Simulation summary

In the lab, TiSi2 (Fddd) shows a work function of 3.95 eV. According to DFT (LDA), the (0 0 1) facet of C49 TiSi$_2$ (d$_{slab}$ = 7.2 Å) has a work function φ of 4.62 eV.
At the DFT-PBEsol level, Pd$_5$Pt$_3$ intermetallic (I4/mmm, No. 139) shows an electronic DOS in a window of about ±0.4 eV centered on the Fermi energy of 1.562 states/eV per atom.
According to RPBE+D3, As$_4$P$_3$I$_3$ (Cm, No. 8) (remark: doubtful: it includes the strain energy of another functional's geometry) has an E$_{form}$ of -0.03 eV per atom.
According to DFT-PBEsol, the (0 0 1) facet of Co$_2$NiCu$_2$ intermetallic (Immm, No. 71) (d$_{slab}$ = 12.4 Å) has a surface energy σ of 3.22 J/m2.
According to WC, a two-dimensional structure of TaSe$_2$ (tantalum selenide) (P6$_3$/mmc, No. 194) (5-layer stack) (remark: doubtful: it includes the strain energy of another functional's geometry) has a cleavage energy of 0.05 J/m2.
At the WC level, LaAuGe (P63mc) (remark: doubtful) shows an electronic DOS in a window of about ±0.2 eV centered on the Fermi energy of 0.172 states/eV per atom.
According to DFT (LDA), the (0 1 0) facet of Co$_9$Cu intermetallic (Amm2, No. 38) (d$_{slab}$ = 18.8 Å) has a magnetic moment per atom of 1.46 μ_B/atom.
At the HSE06@PBE level, the (11$\bar{2}$0) facet of GaAlO$_3$ (gallium aluminum oxide) (R3c, No. 161) (d$_{slab}$ = 7.4 Å) shows an ionisation energy of 8.39 eV.
According to DFT-PBE, the neutral Cd vacancy in spinel CdAl$_2$Se$_4$ (28-atom supercell) (remark: doubtful: the moment doesn't fit the electron count, so bands are partly filled on this k-mesh) has a M$_{tot}$ per cell of 1.298 Bohr magnetons and a largest atomic spin magnetic moment of 0.097 Bohr magnetons.
According to DFT-PBE, the (0 0 1) facet of pseudobrookite MgTi$_2$O$_5$ (d$_{slab}$ = 5.1 Å) has an ionisation energy of 6.02 eV.
According to DFT-HSE06, La5YO9 (Cm) has a theoretical largest E$_g$ near the Fermi energy of 5.403 eV and a theoretical energy of the lowest unoccupied state relative to the highest occupied state of 5.403 eV.
At the DFT-r2SCAN level, the (1 0 0) facet of GaB$_2$N$_3$ (Imm2, No. 44) (d$_{slab}$ = 8.2 Å) shows an electron affinity (EA) of 3.44 eV.
According to DFT-PBEsol, the (0001) surface of akimotoite (MgSiO3) (R-3) (9.1 Å film) (remark: doubtful: it includes the strain energy of another functional's geometry) has a surface energy σ of 1.08 J/m2.
According to Stillinger-Weber (force field), ordered HgS$_{0.5}$Se$_{0.5}$ (P3m1, No. 156) has a V/N of 26.6 A^3/atom.
At the DFT (LDA) level, AlNbO$_4$ (aluminum niobium oxide) (Cmmm, No. 65) shows a lattice parameter along the a axis of 6.340 Å, a unit-cell parameter b of 6.451 Å and a c of 2.959 Å.
According to DFT-PBE, the neutral Zr vacancy (site 2 of 2) in ordered ZrGe$_{0.5}$Si$_{0.5}$O$_4$ (I$\bar{4}$, No. 82) (supercell size: 24 atoms, reference: pure elements) (remark: doubtful: it includes the strain energy of another functional's geometry) has a defect formation energy of 16.16 eV.
At the optB88-vdW level, a neutral Ge-on-Si antisite defect (site 3 of 3) in ordered Si$_{0.5}$Ge$_{0.5}$ (C2/m, No. 12) (36-atom supercell, Ge-rich conditions) (remark: doubtful: it includes the strain energy of another functional's geometry) shows a defect formation energy of 0.15 eV.
At the DFT-PBE level, a two-dimensional structure of HfVS$_4$ (hafnium vanadium sulfide) (P2/m, No. 10) (2-layer stack) shows a work function φ of 5.96 eV.
At the DFT-r2SCAN level, Si incorporated on the C sublattice in Ti$_2$CGe MAX phase (25% Si substitution) shows an electronic DOS in a window of about ±0.4 eV centered on the Fermi energy of 0.509 states/eV per atom.
According to DFT-PBEsol, a neutral native C interstitial in HfZrCN (R3m, No. 160) (supercell size: 28 atoms, reference: pure elements) has a defect formation energy of 4.43 eV.
According to DFT-PBEsol, a neutral Si vacancy (site 1 of 3) in Sn2Ge3Si3 (P3m1) (32-atom cell, from the pure elements) has a defect formation energy of 2.05 eV.
In experiments on Ag3Sn (Pmmn), the volume is 18.49 Å³/atom (diffraction). At the PET-OMat-S (machine-learned potential) level, orthorhombic Ag$_3$Sn shows a V/N of 19.5 A^3/atom.
According to DFT-PBEsol, the (0 0 1) facet of Ba$_2$CuO$_3$ (barium copper oxide) (Immm, No. 71) (d$_{slab}$ = 6.5 Å) has a surface energy σ of 0.45 J/m2.
According to PET-MAD-S 1.6+D3(BJ) (machine-learned potential), BiSbBr$_6$ (C2, No. 5) has a compression modulus of 13 GPa.